Calculated properties

[MACE-MPA-0 (machine-learned potential)] tetragonal InPd6V (P4/mmm): C44 = 83.90 GPa, Poisson's ratio (Hill) = 0.312, longitudinal wave velocity of the polycrystalline aggregate = 4.787 km/s, polycrystalline shear wave velocity = 2.501 km/s, Debye characteristic temperature from elastic data = 332.7 K
[hybrid DFT (HSE06)] monoclinic SnMgNa2SSe3 (Cm): enthalpy of formation = -1.00 eV/atom
[DFT (LDA)] cubic Pb3Sr (Pm-3m): cell volume per atom = 29.2 Å^3/atom; vs experiment: Pb3Sr (P4/mmm): volume = 30.84 Å³/atom (diffraction)
[rev-vdW-DF2] hexagonal Pb3Ti5 (P63/mcm), lattice parameters set to Ti5Sn3 values: computed electronic band gap = 0.00 eV